{"formula": "LiF", "sg": "Fm-3m", "xc": "BEEF-vdW", "G_iso [GPa]": 45.7, "E_iso [GPa]": 111, "ν_iso": 0.212, "elastic stiffness coefficient c11 [GPa]": 102, "elastic stiffness coefficient c12 [GPa]": 45.2, "elastic stiffness coefficient c13 [GPa]": 45.2, "experiment": "shear modulus 49 GPa, Young's modulus 116 GPa (cubic, polycrystal, 293 K), Poisson's ratio 0.23 (polycrystal, 298 K), C11 113.97 GPa (NaCl type, single crystal, 298 K, adiabatic), C12 42 GPa (300 K)"}
{"formula": "hexagonal close-packed lutetium", "xc": "vdW-DF-cx", "G_iso [GPa]": 35.5, "E_iso [GPa]": 86.1, "ν_iso": 0.215, "elastic stiffness coefficient c11 [GPa]": 99.0, "elastic stiffness coefficient c12 [GPa]": 29.3, "elastic stiffness coefficient c13 [GPa]": 23.6, "experiment": "shear modulus 27.1 GPa, Young's modulus 68.4 GPa (hcp, 300 K), Poisson's ratio 0.261 (298 K), C11 86.23 GPa (hcp, single crystal, 300 K), C12 32 GPa (single crystal, ultrasonic), C13 28 GPa (hcp, single crystal, 300 K, adiabatic)"}
{"formula": "rock-salt potassium iodide", "xc": "HSE06+D3", "G_iso [GPa]": 7.33, "E_iso [GPa]": 18.9, "ν_iso": 0.291, "elastic stiffness coefficient c11 [GPa]": 40.1, "elastic stiffness coefficient c12 [GPa]": 2.6, "elastic stiffness coefficient c13 [GPa]": 2.6, "experiment": "shear modulus 6.2 GPa (cubic), Young's modulus 14 GPa, Poisson's ratio 0.29 (NaCl structure, polycrystal, 298 K, Voigt-Reuss-Hill average of single-crystal constants, from single-crystal elastic constants), C11 27.1 GPa (ultrasonic pulse technique), C12 4.3 GPa (adiabatic)"}
{"formula": "gadolinium vanadate", "sg": "No. 141", "xc": "PBE0", "G_iso [GPa]": 49.4, "E_iso [GPa]": 132, "ν_iso": 0.333, "elastic stiffness coefficient c11 [GPa]": 233, "elastic stiffness coefficient c12 [GPa]": 42.7, "elastic stiffness coefficient c13 [GPa]": 85.1}
{"formula": "half-Heusler ErPdBi", "xc": "RPBE", "G_iso [GPa]": 34.9, "E_iso [GPa]": 90.4, "ν_iso": 0.296, "elastic stiffness coefficient c11 [GPa]": 116, "elastic stiffness coefficient c12 [GPa]": 52.8, "elastic stiffness coefficient c13 [GPa]": 52.8, "experiment": "Young's modulus 110 GPa (half-Heusler, polycrystal, spark plasma sintered, PEM)"}
{"formula": "ZB indium(III) arsenide", "xc": "rVV10", "G_iso [GPa]": 23.3, "E_iso [GPa]": 60.1, "ν_iso": 0.290, "elastic stiffness coefficient c11 [GPa]": 67.6, "elastic stiffness coefficient c12 [GPa]": 37.7, "elastic stiffness coefficient c13 [GPa]": 37.7, "experiment": "shear modulus 29.5 GPa (isotropic average of measured elastic constants), Young's modulus 74 GPa, Poisson's ratio 0.28 (polycrystal), C11 83.29 GPa (zincblende, 298 K, n-type, ultrasound), C12 45.26 GPa (zinc blende, 300 K)"}
{"formula": "brownmillerite dicalcium ferrite", "xc": "HSE06", "G_iso [GPa]": 62.1, "E_iso [GPa]": 162, "ν_iso": 0.303, "elastic stiffness coefficient c11 [GPa]": 216, "elastic stiffness coefficient c12 [GPa]": 93.5, "elastic stiffness coefficient c13 [GPa]": 92.6}
{"formula": "sodium bromate", "sg": "No. 198", "xc": "HSE06+D3", "G_iso [GPa]": 20.2, "E_iso [GPa]": 50.7, "ν_iso": 0.253, "elastic stiffness coefficient c11 [GPa]": 65.7, "elastic stiffness coefficient c12 [GPa]": 18.4, "elastic stiffness coefficient c13 [GPa]": 18.4, "experiment": "shear modulus 16.68 GPa (cubic, single crystal, 298 K, Hill average of single-crystal constants, adiabatic, ultrasonic pulse), Poisson's ratio 0.265 (cubic, single crystal, 298 K, Hill average of single-crystal constants, adiabatic, ultrasonic pulse), C11 54.5 GPa (cubic, single crystal, 298 K), C12 17.64 GPa (single crystal, 298 K)"}
{"formula": "diopside (CaMgSi2O6)", "sg": "C2/c", "xc": "revPBE+D3", "G_iso [GPa]": 70.6, "E_iso [GPa]": 175, "ν_iso": 0.239, "elastic stiffness coefficient c11 [GPa]": 211, "elastic stiffness coefficient c12 [GPa]": 74.1, "elastic stiffness coefficient c13 [GPa]": 58.1, "experiment": "shear modulus 67 GPa (Ca-pyroxene), Young's modulus 165 GPa (diopside, polycrystal, quasi-isotropic average), Poisson's ratio 0.26 (diopside, polycrystal, quasi-isotropic average)"}
{"formula": "BaMn2P2", "sg": "I4/mmm", "xc": "r2SCAN0", "G_iso [GPa]": 32.4, "E_iso [GPa]": 81.0, "ν_iso": 0.249, "elastic stiffness coefficient c11 [GPa]": 128, "elastic stiffness coefficient c12 [GPa]": 13.5, "elastic stiffness coefficient c13 [GPa]": 28.1}
{"formula": "rock-salt lithium chloride", "xc": "r2SCAN0", "G_iso [GPa]": 24.6, "E_iso [GPa]": 60.1, "ν_iso": 0.220, "elastic stiffness coefficient c11 [GPa]": 62.5, "elastic stiffness coefficient c12 [GPa]": 22.4, "elastic stiffness coefficient c13 [GPa]": 22.4, "experiment": "shear modulus 19.3 GPa, Young's modulus 47.97 GPa (NaCl structure, polycrystal, 298 K, Voigt-Reuss-Hill average of single-crystal constants, from single-crystal elastic constants), Poisson's ratio 0.245 (298 K), C11 49.27 GPa (single crystal, 295 K), C12 22.8 GPa (NaCl structure, single crystal, 298 K, adiabatic, ultrasonic)"}
{"formula": "garnet-type Co3Al2Si3O12", "xc": "r²SCAN", "G_iso [GPa]": 94.4, "E_iso [GPa]": 242, "ν_iso": 0.285, "elastic stiffness coefficient c11 [GPa]": 318, "elastic stiffness coefficient c12 [GPa]": 122, "elastic stiffness coefficient c13 [GPa]": 122}
{"formula": "ulexite (NaCaB5O6(OH)6·5H2O)", "xc": "rev-vdW-DF2", "G_iso [GPa]": 19.7, "E_iso [GPa]": 50.9, "ν_iso": 0.291, "elastic stiffness coefficient c11 [GPa]": 82.4, "elastic stiffness coefficient c12 [GPa]": 19.2, "elastic stiffness coefficient c13 [GPa]": 21.8}
{"formula": "CuSiO3·H2O", "sg": "R-3", "xc": "HSE06+D3", "G_iso [GPa]": 45.5, "E_iso [GPa]": 119, "ν_iso": 0.304, "elastic stiffness coefficient c11 [GPa]": 164, "elastic stiffness coefficient c12 [GPa]": 75.4, "elastic stiffness coefficient c13 [GPa]": 62.0}
{"formula": "antifluorite Mg2Sn", "sg": "Fm-3m", "xc": "revPBE", "G_iso [GPa]": 27.4, "E_iso [GPa]": 66.5, "ν_iso": 0.214, "elastic stiffness coefficient c11 [GPa]": 69.7, "elastic stiffness coefficient c12 [GPa]": 23.3, "elastic stiffness coefficient c13 [GPa]": 23.3, "experiment": "shear modulus 34.2 GPa (Voigt average from measured stiffnesses), C11 82.4 GPa, C12 20.8 GPa (sound velocities)"}
{"formula": "Cs2W3O9(TeO3)", "sg": "No. 173", "xc": "r²SCAN", "G_iso [GPa]": 30.2, "E_iso [GPa]": 77.0, "ν_iso": 0.277, "elastic stiffness coefficient c11 [GPa]": 162, "elastic stiffness coefficient c12 [GPa]": 65.1, "elastic stiffness coefficient c13 [GPa]": 29.4}
{"formula": "L12 scandium trialuminide", "xc": "revTPSS", "G_iso [GPa]": 77.0, "E_iso [GPa]": 181, "ν_iso": 0.176, "elastic stiffness coefficient c11 [GPa]": 192, "elastic stiffness coefficient c12 [GPa]": 43.9, "elastic stiffness coefficient c13 [GPa]": 43.9, "experiment": "shear modulus 68 GPa (L1_2, 298 K), Young's modulus 166 GPa (L1_2, 298 K), Poisson's ratio 0.22 (L1_2, 298 K)"}
{"formula": "β-potassium sulphate", "xc": "BLYP", "G_iso [GPa]": 11.1, "E_iso [GPa]": 28.6, "ν_iso": 0.282, "elastic stiffness coefficient c11 [GPa]": 38.9, "elastic stiffness coefficient c12 [GPa]": 12.3, "elastic stiffness coefficient c13 [GPa]": 11.2, "experiment": "shear modulus 17.4 GPa, Young's modulus 44.1 GPa, Poisson's ratio 0.27"}
{"formula": "rubidium tetrachlorocuprate", "sg": "No. 64", "xc": "r2SCAN+rVV10", "G_iso [GPa]": 9.11, "E_iso [GPa]": 23.9, "ν_iso": 0.313, "elastic stiffness coefficient c11 [GPa]": 50.7, "elastic stiffness coefficient c12 [GPa]": 13.7, "elastic stiffness coefficient c13 [GPa]": 13.7}
{"formula": "tetragonal CsPb2Br5", "sg": "No. 140", "xc": "rev-vdW-DF2", "G_iso [GPa]": 10.5, "E_iso [GPa]": 26.4, "ν_iso": 0.253, "elastic stiffness coefficient c11 [GPa]": 37.1, "elastic stiffness coefficient c12 [GPa]": 21.8, "elastic stiffness coefficient c13 [GPa]": 9.7}
{"formula": "sodium beta-alumina", "sg": "No. 194", "xc": "r2SCANh", "G_iso [GPa]": 76.3, "E_iso [GPa]": 199, "ν_iso": 0.305, "elastic stiffness coefficient c11 [GPa]": 356, "elastic stiffness coefficient c12 [GPa]": 138, "elastic stiffness coefficient c13 [GPa]": 71.2, "experiment": "Young's modulus 210 GPa (β-Al2O3), Poisson's ratio 0.25 (β-Al2O3), C11 351 GPa (beta alumina, single crystal, optical interferometry), C12 143 GPa (beta alumina, single crystal, inelastic neutron scattering)"}
{"formula": "europium hexaboride", "sg": "No. 221", "xc": "RPBE", "G_iso [GPa]": 102, "E_iso [GPa]": 248, "ν_iso": 0.215, "elastic stiffness coefficient c11 [GPa]": 416, "elastic stiffness coefficient c12 [GPa]": 8.7, "elastic stiffness coefficient c13 [GPa]": 8.7, "experiment": "C11 415 GPa (single crystal, 200 K, ultrasonic), C12 42 GPa (single crystal, 200 K, ultrasonic)"}
{"formula": "scheelite-type calcium molybdate", "sg": "No. 88", "xc": "PBE0", "G_iso [GPa]": 38.4, "E_iso [GPa]": 99.0, "ν_iso": 0.290, "elastic stiffness coefficient c11 [GPa]": 142, "elastic stiffness coefficient c12 [GPa]": 57.4, "elastic stiffness coefficient c13 [GPa]": 47.3, "experiment": "shear modulus 40 GPa, Young's modulus 103 GPa, Poisson's ratio 0.291 (293 K, Hill average from single-crystal elastic constants), C11 144.7 GPa (single crystal), C12 64.8 GPa (single crystal, 293 K), C13 44.6 GPa (single crystal)"}
{"formula": "PbAlO(BO3)", "sg": "Pnma", "xc": "HSE06", "G_iso [GPa]": 52.2, "E_iso [GPa]": 130, "ν_iso": 0.240, "elastic stiffness coefficient c11 [GPa]": 83.7, "elastic stiffness coefficient c12 [GPa]": 36.0, "elastic stiffness coefficient c13 [GPa]": 77.7}